GGA-PBEsol run on monoclinic GaSc6InN8 [C2/m, No. 12] finished: volume = 11 Å³/atom
PBE+D3 run on trigonal Mg3Sb2 (trimagnesium diantimonide) [P-3m1, No. 164] finished: volume = 26 Å³/atom; vs experiment: volume = 26.18 Å³/atom (diffraction)
LAK run on cubic NbCu [Pm-3m, No. 221] finished: volume = 16 Å³/atom
RPBE run on cubic TiMo6Al [Pm-3, No. 200], [111] axis strained uniaxially by +1.5% finished: volume = 16 Å³/atom
GGA-PBEsol run on tetragonal BaSrZr2O6 [P4/mmm, No. 123] finished: volume = 14 Å³/atom
GGA-PBE run on defect chalcopyrite CdGa2Se4 [I-4], +0.75% biaxial strain in the (110) plane finished: volume = 27 Å³/atom; vs experiment: unstrained CdGa2Se4 (I-4): volume = 25.28 Å³/atom (diffraction)
PBEsol+D3(BJ) run on B2 MgAg [Pm-3m, No. 221], at a pressure of 8 GPa finished: volume = 15 Å³/atom; vs experiment: MgAg (Pm-3m) at ambient pressure: volume = 17.64 Å³/atom (diffraction)
PET-OMAD-S (machine-learned potential) run on gamma-zirconium monohydride finished: volume = 13 Å³/atom; vs experiment: volume = 13.01 Å³/atom (diffraction)